{"compound": "CoNiAl₂", "space_group": "P4/mmm", "method": "CHGNet 0.3.0 (machine-learned potential)", "V/N [Å³/atom]": 11.8}
{"compound": "In2SeS", "system": "Sb substituting for Se in a sheet, 1 in 8", "method": "WC", "remark": "doubtful: it includes the strain energy of another functional's geometry", "substitution energy [eV]": 2.21}
{"compound": "c-Si(1 1 1) slab", "system": "6.3 Å slab, dangling bonds saturated with H", "method": "DFT-PBE", "conduction band minimum below the vacuum level [eV]": 3.50}
{"compound": "CoNi₄Si₁₀", "space_group": "Immm", "system": "neutral missing Si atom (v_Si) (next to 1 Co and 3 Ni), 30-atom host supercell", "method": "DFT-PBE", "average DOS within approximately ±0.4 eV of the Fermi level [states/eV per atom]": 0.250}
{"compound": "ordered AlSe₀.₇₅S₀.₂₅", "space_group": "P3m1", "system": "neutral interstitial Cu atom (Cuᵢ), pure-element reservoirs, 32-atom supercell", "method": "r²SCAN+D3(BJ)", "remark": "doubtful: it includes the strain energy of another functional's geometry", "energy of formation [eV]": 1.21}
{"compound": "CdAs(0 1 0) slab", "space_group": "Pbca", "system": "11.7-Å-thick slab", "method": "DFT-PBEsol", "ionization energy [eV]": 4.63}
{"compound": "ordered W₀.₅Mo₀.₅O₂Br₂", "space_group": "Pm", "system": "sheet, 2-layer slab", "method": "rev-vdW-DF2", "⟨d_NN⟩ [Å]": 2.056, "separation of the outermost nuclei along the surface normal [Å]": 13.39, "mean spacing of neighbouring layers [Å]": 8.479}
{"compound": "Al₃BAs₄", "space_group": "R3m", "method": "DFT-HSE06", "calculated minimum direct band gap [eV]": 1.150}
{"compound": "YAlSc₄N₆", "space_group": "Cm", "method": "DFT-PBEsol", "remark": "doubtful: it includes the strain energy of another functional's geometry", "YSc₂N₃–AlSc₂N₃ mixing energy (C2/m endmembers as reference) [meV/atom]": 10.20}
{"compound": "SrMgHfTiO₆", "space_group": "Pmmm", "method": "RPBE", "remark": "doubtful", "hole effective mass (harmonic mean over directions) [mₑ]": 1.508}
{"compound": "L12 TiAl₃", "method": "DFT-PBEsol", "average DOS within approximately ±0.4 eV of the Fermi level [states/eV per atom]": 0.539}
{"compound": "chalcopyrite MgSiP₂", "system": "neutral missing Si atom (v_Si), pure-element reservoirs, 32-atom supercell", "method": "PET-OMat-S+D3(BJ) (machine-learned potential)", "energy of formation [eV]": 4.12}
{"compound": "Hf₂Ti₂CN₃(112̄0) slab", "space_group": "R3̄m", "system": "6.3-Å-thick slab", "method": "DFT-r2SCAN", "remark": "doubtful: it includes the strain energy of another functional's geometry", "surface energy per unit area [J/m²]": 3.12}
{"compound": "TiMo₂(0 1 0) slab", "space_group": "Fmmm", "system": "6.9-Å-thick slab", "method": "r²SCAN+rVV10", "work function [eV]": 4.79}
{"compound": "half-Heusler TiCoSb", "space_group": "F4̄3m", "system": "Te incorporated on the Sb sublattice (Te_Sb), 1/8 substitution", "method": "DFT-PBEsol", "cell parameter a [Å]": 5.819, "average distance from the dopant site to its 4 nearest neighbors [Å]": 2.498, "atomic volume change ΔΩ/Ω_0 [%]": 0.069}
{"compound": "InSbTe3", "system": "sheet", "method": "DFT-PBEsol", "cell parameter a [Å]": 4.238, "lattice parameter b [Å]": 7.313, "⟨d_NN⟩ [Å]": 2.939, "separation of the outermost nuclei along the surface normal [Å]": 7.053, "mean separation ⟨d⟩ between tellurium and its 3 closest neighbors [Å]": 2.978}
{"compound": "La2PbS4", "space_group": "I-42d", "method": "DFT-PBEsol", "cell parameter a [Å]": 8.685, "length of lattice vector c [Å]": 8.643}
{"compound": "ordered SnS₀.₅Se₁.₅", "space_group": "P2₁/m", "system": "sheet, 3-layer slab", "method": "PBEsol+D3(BJ)", "remark": "doubtful", "ionization energy [eV]": 6.12}
{"compound": "Bi₅Sb₃", "space_group": "R3m", "system": "As incorporated on the Sb sublattice (As_Sb), 1/12 substitution", "method": "DFT (LDA)", "substitution energy [eV]": 0.12}
{"compound": "ordered Mg₀.₅Zn₀.₅Se", "space_group": "P3m1", "method": "DFT-PBE", "electron band mass [mₑ]": 0.13}
{"compound": "ordered In₀.₅Ga₀.₅S", "space_group": "P6̄m2", "system": "Sn incorporated on the Ga sublattice (Sn_Ga), 1/8 substitution", "method": "PBE+D3(BJ)", "cell parameter a [Å]": 3.764, "length of lattice vector c [Å]": 15.67, "average distance from the dopant site to its 4 nearest neighbors [Å]": 2.570, "atomic volume change ΔΩ/Ω_0 [%]": 1.310}
{"compound": "Rb₂SnBr₂I₄", "space_group": "Imm2", "method": "SevenNet-0+D3(BJ) (machine-learned potential)", "Γ-point frequency of the computational cell's topmost phonon branch [cm⁻¹]": 174.5}
{"compound": "WP", "space_group": "I4₁md", "system": "Se incorporated on the P sublattice (Se_P), 1/18 substitution", "method": "DFT-PBE", "remark": "doubtful: it includes the strain energy of another functional's geometry", "substitution energy [eV]": 2.13}
{"compound": "ordered Sn₀.₂Si₀.₃Ge₀.₅", "space_group": "R3m", "method": "rev-vdW-DF2", "remark": "doubtful: it includes the strain energy of another functional's geometry", "E_form [eV per atom]": 0.10}
{"compound": "GeSi₂N₄", "space_group": "Cc", "system": "neutral interstitial Li atom (Liᵢ), pure-element reservoirs, 28-atom supercell", "method": "LAK", "remark": "doubtful: it includes the strain energy of another functional's geometry", "energy of formation [eV]": 4.63}
{"compound": "MnP-type PdSi", "experiment": "a = 5.617, b = 3.391, c = 6.153 Å (diffraction, on the paper's own axes)", "method": "DFT-r2SCAN", "cell parameter a [Å]": 5.570, "lattice parameter b [Å]": 3.470, "length of lattice vector c [Å]": 6.124}
{"compound": "rh-In₂O₃(0001) slab", "system": "14.6-Å-thick slab", "method": "DFT-PBE", "remark": "doubtful: it includes the strain energy of another functional's geometry", "surface energy per unit area [J/m²]": 1.09}
{"compound": "BiSbTe₃", "system": "Si incorporated on the Sb sublattice (Si_Sb) in a sheet, 25% Si-doped, at an in-plane biaxial strain of +0.8%", "method": "DFT-PBEsol", "remark": "doubtful: the moment doesn't fit the electron count, so bands are partly filled on this k-mesh", "cell spin magnetic moment [Bohr magnetons]": 0.778, "highest spin moment of any atom [Bohr magnetons]": 0.102}
{"compound": "molysite (FeCl3)", "space_group": "R-3", "system": "sheet, 2 layers", "method": "optB88-vdW", "remark": "not the ground state", "net spin moment [μB per atom]": 1.25}
{"compound": "B2 CoAl", "method": "DFT-PBEsol", "remark": "doubtful", "mean Fermi speed [10⁵ m/s]": 3.057}
{"compound": "WZ GaAs(101̄0) slab", "system": "13.9-Å-thick slab", "experiment": "GaAs (F-43m): ionisation energy 5.4 eV", "method": "DFT-PBE", "ionization energy [eV]": 4.84}
{"compound": "ordered In₀.₂Ga₀.₈P₀.₈Sb₀.₂", "space_group": "Cm", "system": "neutral missing Ga atom (v_Ga) (site 3 of 4), 30-atom host supercell", "method": "DFT-PBE", "avg. 1NN radial relaxation around the defect (+ outward, − inward) [Å]": -0.032, "maximum host-atom displacement Δr_max [Å]": 0.196}